Calculated properties

- La3Ni3Si7 (Amm2, No. 38): DFT-PBE enthalpy of formation -0.76 eV per atom
- TiLuSc2O6 (R32, No. 155): SCAN highest spin magnetic moment among all atomic sites 0.827 μB
- BaZr3O6 (R32, No. 155), under 10 GPa: DFT-PBEsol atomic volume 12.8 Å3/atom
- SnSi4C3Ge2 (P3m1, No. 156): MACE-MPA-0 (machine-learned potential) VRH shear modulus G 20.56 GPa, Young's modulus (Voigt–Reuss–Hill average) 57.64 GPa, C11 210.3 GPa, C12 78.38 GPa, C13 49.87 GPa, C33 133.4 GPa
- CaHBr (P63/mmc), on the lattice of CaHI: GW (G₀W₀@PBE) calculated E_gap 5.38 eV
- MoRe3S4Te4 (R3m), +3% biaxial strain in the (0001) plane, other dimensions held: DFT-PBE calculated E_gap 0.00 eV
- ZrSi3O8 (Fmm2), -2% uniaxial strain along [001]: DFT-PBE a 5.510 Å, b-axis length 13.14 Å, lattice parameter c 13.75 Å, volumetric mass density 2.024 g/cc, average nearest-neighbor distance ⟨dNN⟩ 1.648 Å, min. O–1NN distance 1.616 Å
- MgZnO2 (Cm, No. 8), P3m1 ordering: rigid-ion Morse (force field) relative energy vs. Pm ordering 0.471 meV per atom
- Tb2Cr4Si5 (Ibam, No. 72): DFT-PBE atomic volume 14.9 Å3/atom
- Heusler LuCu2In, shear strain of +1.5% between the [110] and [001] directions: DFT-PBE calculated E_gap 0.00 eV
- CoTi (Pm-3m): DFT-PBE (remark: doubtful) total magnetic moment per atom 0.43 Bohr magnetons per atom
- Tm2NiS4 (Fd-3m): DFT-PBE atomic volume 22.2 Å3/atom
- trirutile Ta2CrO6 (P4_2/mnm, No. 136): PBE+U highest spin magnetic moment among all atomic sites 3.690 μB
- BaSb2 (P2_1/m, No. 11): DFT-PBE enthalpy of formation -0.73 eV per atom
- LiC (Immm), -2.25% biaxial strain in the (100) plane, other dimensions held: DFT-PBE (remark: without LO-TO splitting) highest phonon wavenumber at q = 0 (without LO–TO splitting) 1902 cm^-1 [expt.: unstrained LiC (Immm): highest zone-centre phonon = 1872 cm⁻¹ (powder, Raman at room temperature)]
- Li2CuSb (F-43m), -1% biaxial strain in the (001) plane: DFT-PBEsol lowest optical phonon frequency at Γ (imaginary shown as negative) 132.6 cm^-1
- Sr3Pt2O7 (C2/m, No. 12): MACE-MPA-0 (machine-learned potential) compression modulus 122 GPa
- PbTi2HfS6 (P4/mmm, No. 123): DFT (LDA) (remark: doubtful: it includes the strain energy of another functional's geometry) enthalpy of formation -0.91 eV per atom
- rock-salt VC: DFT-PBE volumetric mass density 5.773 g/cc, average nearest-neighbor distance ⟨dNN⟩ 2.084 Å, a 4.168 Å, avg. NN distance at the V site (6 neighbors) 2.084 Å [expt.: density = 5.77 g/cm³ (face-centred cubic), a = 4.165 Å (B1)]
- Sr2AlSbO6 (Fm-3m): DFT-PBE lowest optical phonon frequency at Γ (imaginary shown as negative) -90.15 cm^-1, orientationally averaged electronic relative permittivity εr,∞ 4.000, zero-frequency electronic refractive index (directional average) 2.000, ne − no 0.000
- ScCu2GaO4 (P-3m1, No. 164), +3% (0001) biaxial strain: DFT-PBE (remark: doubtful) mh* (harmonic average over directions) 3.091 m_0, elastic strain energy 14.70 meV per atom
- W4SSe7 (Cm), +1.5% uniaxial strain along [100]: r2SCAN+rVV10 elastic strain energy 0.490 meV per atom, uniaxial stress (tension positive) 0.580 GPa
- cubic SrSnO3: SCAN atomic volume 13.4 Å3/atom [expt.: SrSnO3 (Pnma): volume = 13.13 Å³/atom (diffraction)]
- SiGe (P63/mmc): DFT (LDA) atomic volume 17.4 Å3/atom